Task: estimate the PBEsol+D3 result for ordered In0.5Ga0.5S0.25Se0.75 (P3m1) (-3% strain along [11-20], no Poisson relaxation).
Answer: calculated energy gap 0.62 eV

Task: estimate the GGA-PBEsol result for Ti3NbCo12 (Cmmm) ((010)-plane biaxial strain: -2.25%).
Answer: average DOS within approximately ±0.4 eV of the Fermi level 1.216 states/eV per atom, strain energy 18.86 meV atom⁻¹ and average in-plane stress (tensile positive) -12.12 GPa

Task: estimate the GGA-PBEsol result for CaBe2As2 (P-3m1) (uniaxially strained by +1% along [0001]).
Answer: lowest q = 0 optical phonon frequency ν_opt (minus sign if imaginary) 83.55 cm⁻¹

Task: estimate the GGA-PBEsol result for γ-lithium phosphate.
Answer: electron effective mass 0.62 m_0

Task: estimate the r²SCAN result for a sheet of cobalt chloride (+2% uniaxial strain along the shortest lattice vector).
Answer: VBM depth below vacuum 7.00 eV

Task: estimate the r²SCAN result for Mg2AsCl (R3m).
Answer: calculated energy gap 0.39 eV

Q: What does r2SCAN+rVV10 give for CaAl2PbO6 (P4/mmm)?
A: The atomic volume is 10.3 Å³/atom.

Q: What does HSE06@PBE give for ordered Cd0.5Zn0.5WO4 (P2) (uniaxially strained by +2% along [010])?
A: The calculated minimum direct band gap is 4.760 eV.

Task: estimate the GGA-PBE result for InAlO3 (R32) (remark: doubtful).
Answer: directionally averaged hole effective mass (harmonic mean) 1.867 m_0

Task: estimate the PET-MAD-S 1.6 (machine-learned potential) result for Zn2HgSTe2 (P3m1).
Answer: atomic volume 27.7 Å³/atom

Task: estimate the GGA-PBEsol result for Zr2SiN4 (Imma).
Answer: atomic volume 11.7 Å³/atom

Task: estimate the r²SCAN result for Ta3VO10 (Amm2) (remark: doubtful).
Answer: directionally averaged hole effective mass (harmonic mean) 4.143 m_0

Q: What does WC give for HfSiC2 (P6_3mc)?
A: The electron effective mass is 0.50 m_0.

Task: estimate the PET-OMat-S+D3(BJ) (machine-learned potential) result for Cs2BiVO4 (C2).
Answer: lowest q = 0 optical phonon frequency ν_opt (minus sign if imaginary) 50.77 cm⁻¹

Task: estimate the GGA-PBE result for Mn2PtNi5 (Pmmm) (uniaxially strained by +1% along [100]).
Answer: magnetic moment per atom 1.16 μ_B/atom

Q: What does r²SCAN give for ordered NiGe0.25Si0.75 (Amm2) ((001)-plane biaxial strain: -0.75%)?
A: The atomic volume is 11.7 Å³/atom.

In experiments on Si3N4 (P63/m) at ambient pressure, the electronic permittivity is 4.
Q: What does GGA-PBEsol give for beta-silicon nitride (pressure: 2.5 GPa)?
A: The lowest q = 0 optical phonon frequency ν_opt (minus sign if imaginary) is 171.9 cm⁻¹ and the mean high-frequency relative permittivity is 4.297.

Q: What does PET-OMat-S (machine-learned potential) give for MnRhNiGe (F-43m)?
A: The lowest q = 0 optical phonon frequency ν_opt (minus sign if imaginary) is 122.2 cm⁻¹.

Q: What does PBE+D3(BJ) give for Al2NP (P-6m2)?
A: The directionally averaged hole effective mass (harmonic mean) is 1.187 m_0.

Q: What does HSE03 give for LaTaO4 (C2/c)?
A: The calculated minimum direct band gap is 5.515 eV.

Q: What does r2SCAN+D3(BJ) give for MoReS4 (Pm) (-0.5% uniaxial strain along [100])?
A: The atomic volume is 17.7 Å³/atom.

Q: What does CHGNet 0.3.0 (machine-learned potential) give for ordered InAs0.75P0.25 (P-43m) (uniaxially strained by +1.5% along [001])?
A: The atomic volume is 28.8 Å³/atom.

Q: What does LDA give for PbGe (P6_3/mmc) (pressure: 4.5 GPa)?
A: The N(EF) is 0.532 states/eV per atom.

Task: estimate the SevenNet-l3i5 (machine-learned potential) result for ordered Zr1.5Ti1.5InC (Pmmm).
Answer: K0 139 GPa

Task: estimate the r²SCAN result for AuAgIn (R3m).
Answer: average DOS within approximately ±0.2 eV of the Fermi level 0.330 states/eV per atom

Q: What does GGA-PBE give for TiWCu4 (F-43m)?
A: The average DOS within approximately ±0.2 eV of the Fermi level is 1.166 states/eV per atom, the spin polarization ratio near the Fermi energy is -5.32 % and the largest on-site spin moment is 0.650 μ_B.

Q: What does r²SCAN give for omega-phase titanium (pressure: 3 GPa)?
A: The average DOS within approximately ±0.2 eV of the Fermi level is 0.794 states/eV per atom.

Q: What does GGA-PBE give for ordered Zr0.25Ti0.75O2 (P-4m2) (-3.6% (110) biaxial strain, out-of-plane dimension fixed)?
A: The electron effective mass is 0.62 m_0.

In the lab, Ti3Ga (P63/mmc) shows a volume of 16.54 Å³/atom (diffraction).
Task: estimate the GGA-PBEsol result for alpha2-Ti3Ga.
Answer: atomic volume 15.7 Å³/atom

Task: estimate the GGA-PBE result for a sheet of VZrSe4 (+3.6% biaxial strain in its plane).
Answer: average DOS within approximately ±0.2 eV of the Fermi level 0.610 states/eV per atom, spin polarization ratio near the Fermi energy 87.99 %, largest on-site spin moment 1.266 μ_B, strain energy 20.10 meV atom⁻¹ and average in-plane stress σ2D (+ tensile, − compressive) 2.242 N/m

Q: What does HSE06 give for ordered Cd0.8Hg0.2Se (I-4m2) (+3% (100) biaxial strain, out-of-plane dimension fixed)?
A: The calculated minimum direct band gap is 0.910 eV.

Task: estimate the PBE+D3(BJ) result for ordered Mo0.25W0.75S2 (Imm2) (uniaxially strained by +1.2% along [001]).
Answer: d_max from Mo to its first coordination shell 2.417 Å and average lateral strain -0.200 %